Computed values

PET-OMAD-S (machine-learned potential) run on ScAlIr₂ (space group P4/mmm, #123) finished: volume = 15 Å³/atom
GGA-PBEsol run on ceria (cerium(IV) oxide) (space group Fm3̄m, #225), +1.6% uniaxial strain along [110] finished: volume = 13 Å³/atom; vs experimental value: unstrained CeO2 (Fm-3m): volume = 13.19 Å³/atom (295 K, diffraction)